First-principles data

- AlTaN$_{2}$ [P6$_{3}$/mmc]: HSE06 hybrid DFT bulk modulus in HSE06 329 GPa, shear modulus in HSE06 259 GPa, Young's modulus in HSE06 616 GPa
- α-alumina [R$\bar{3}$c]: HSE06 hybrid DFT bulk modulus in HSE06 258 GPa, shear modulus in HSE06 164 GPa, Young's modulus in HSE06 406 GPa; vs expt.: bulk modulus 252 GPa (corundum), shear modulus 158 GPa (corundum, ceramic, 99.9% pure, 1-6 um grains), Young's modulus 380 GPa (FP fiber)
- La2AlRhO6 [P21/c]: HSE06 hybrid DFT bulk modulus in HSE06 190 GPa, shear modulus in HSE06 94 GPa, Young's modulus in HSE06 243 GPa
- Zn$_{2}$Be$_{3}$Si$_{5}$N$_{10}$ [I$\bar{4}$]: HSE06 hybrid DFT bulk modulus in HSE06 229 GPa, shear modulus in HSE06 156 GPa, Young's modulus in HSE06 381 GPa
- alumotantite (aluminum tantalate): HSE06 hybrid DFT bulk modulus in HSE06 265 GPa, shear modulus in HSE06 144 GPa, Young's modulus in HSE06 367 GPa
- Ta$_{2}$Co$_{2}$GeSi [P$\bar{4}$m2]: HSE06 hybrid DFT bulk modulus in HSE06 220 GPa, shear modulus in HSE06 126 GPa, Young's modulus in HSE06 317 GPa
- bixbyite dysprosium oxide: HSE06 hybrid DFT bulk modulus in HSE06 153 GPa, shear modulus in HSE06 69 GPa, Young's modulus in HSE06 180 GPa; vs expt.: bulk modulus 150.62 GPa (Mn2O3 type, polycrystal, 298 K, adiabatic, resonance), shear modulus 65 GPa (ceramic, 298 K, extrapolated to zero porosity), Young's modulus 160 GPa (ceramic)
- delta-aluminum oxyhydroxide [Pmn2$_{1}$]: HSE06 hybrid DFT bulk modulus in HSE06 169 GPa, shear modulus in HSE06 143 GPa, Young's modulus in HSE06 335 GPa; vs expt.: bulk modulus 162.9 GPa (single crystal, Brillouin scattering), shear modulus 145.2 GPa (single crystal, Brillouin scattering)